{"formula": "Mg4IrPdIn2", "sg": "P-6m2", "xc": "PBEsol", "formation energy [eV per atom]": -0.36}
{"formula": "Hf6MoSi", "sg": "Pm-3", "xc": "HSE06", "formation energy [eV per atom]": 0.05}
{"formula": "Cd6SSe3Te2", "sg": "P3m1", "xc": "PBEsol", "formation energy [eV per atom]": -0.39}
{"formula": "Hg2GaBi5", "sg": "Cm", "xc": "BEEF-vdW", "remark": "doubtful: it includes the strain energy of another functional's geometry", "formation energy [eV per atom]": 0.18}
{"formula": "TiFeO3", "sg": "Pm-3m", "experimental value": "TiFeO3 (ilmenite, R-3): formation enthalpy -1233.3 kJ/mol (298 K)", "xc": "PBEsol", "remark": "doubtful", "formation energy [eV per atom]": -1.39}
{"formula": "MnFe2Co", "sg": "I4/mmm", "xc": "PBEsol", "remark": "doubtful", "formation energy [eV per atom]": -0.02}
{"formula": "HgZr2Mo", "sg": "P4/mmm", "xc": "PBEsol+SOC", "remark": "doubtful: it includes the strain energy of another functional's geometry", "formation energy [eV per atom]": -0.23}
{"formula": "TaTi7N4", "sg": "P3m1", "xc": "HSE06", "formation energy [eV per atom]": -1.36}
{"formula": "Sn3Ge12Pb", "sg": "P3m1", "xc": "r2SCAN", "formation energy [eV per atom]": 0.10}
{"formula": "Hg2PbSiP4", "sg": "I-4", "xc": "SG4", "formation energy [eV per atom]": 0.09}
{"formula": "Nb2Co4Si3", "sg": "P-3m1", "xc": "RPA@PBEsol", "remark": "doubtful: it includes the strain energy of another functional's geometry", "formation energy [eV per atom]": -0.14}
{"formula": "FeCoZn", "sg": "P63/mmc", "xc": "PET-OMat-S (machine-learned potential)", "formation energy [eV per atom]": 0.06}
{"formula": "In4Ga2P5As", "sg": "P3m1", "xc": "PET-MAD-S 1.6 (machine-learned potential)", "formation energy [eV per atom]": -0.38}
{"formula": "IrGe", "sg": "Pnma", "experimental value": "formation enthalpy -66.2 kJ/mol, or -0.343 eV per atom (by direct synthesis calorimetry)", "xc": "MACE-MPA-0 (machine-learned potential)", "formation energy [eV per atom]": -0.33}
{"formula": "ordered NaSr0.5Ca0.5MgSiN3", "sg": "C2", "xc": "MACE-MPA-0+D3(BJ) (machine-learned potential)", "formation energy [eV per atom]": -1.06}
{"formula": "ordered In0.25Al0.75P0.25Sb0.75", "sg": "R3m", "xc": "PET-OMAD-S (machine-learned potential)", "formation energy [eV per atom]": -0.15}